Computed values

barium molybdate [#11]
functional: HSE06
average volume per atom: 17.7 A^3/atom
expt.: BaMoO4 (I41/a): volume 16.67 Å³/atom (298 K, diffraction)